First-principles data

## AlGaNd₂O₆ in R3̄, (0001) plane strained biaxially by -1.5%
revTPSS results
max. atomic spin moment ms: 2.787 Bohr magnetons

## Li2MnV3O8 in R3m
HSE06 hybrid DFT results
max. atomic spin moment ms: 4.438 Bohr magnetons

## NaNiO₄Si in P2₁2₁2₁
PBE+U results
max. atomic spin moment ms: 2.150 Bohr magnetons

## Ba2SrCr3O9 in P1
PBE+U results
max. atomic spin moment ms: 2.140 Bohr magnetons

## K2NiS2O6 in R-3m
r2SCAN meta-GGA results
max. atomic spin moment ms: 1.710 Bohr magnetons

## CFKMnO₃ in P6̄m2
DFT-LDA results
remark: not the ground state
max. atomic spin moment ms: 4.508 Bohr magnetons

## CdMnO₃ in I4/mcm
PBEsol+U results
max. atomic spin moment ms: 2.758 Bohr magnetons

## Co₃Ga₃MnPb in R3
DFT (PBEsol) results
max. atomic spin moment ms: 3.013 Bohr magnetons

## NbO₄V in I4̄m2
PBE+U results
max. atomic spin moment ms: 1.847 Bohr magnetons

## Br₄CoNi, isolated sheet
optB86b-vdW results
max. atomic spin moment ms: 2.341 Bohr magnetons

## Ga₅Mn₂Tl₄Y₃ in Immm
DFT (PBE) results
max. atomic spin moment ms: 3.350 Bohr magnetons

## Cr₂NiO₁₀S₂ in P1̄
r2SCAN meta-GGA results
max. atomic spin moment ms: 1.590 Bohr magnetons

## vanadium disulfide (VS₂), isolated sheet, using the VSe₂ cell parameters
HSE06 hybrid DFT results
max. atomic spin moment ms: 1.244 Bohr magnetons

## CCaNi₄ in P6/mmm
DFT (PBE) results
max. atomic spin moment ms: 0.000 Bohr magnetons

## GeMn₂MoO₇ in Cm
r2SCANh results
max. atomic spin moment ms: 4.486 Bohr magnetons

## cubic lanthanum ferrite, P = 5 GPa
PBEsol+U results
remark: doubtful
max. atomic spin moment ms: 4.352 Bohr magnetons
lab value: LaFeO3 (Pnma) at ambient pressure: ordered moment = 3.77 μB (powder, for Fe, time-of-flight neutron diffraction)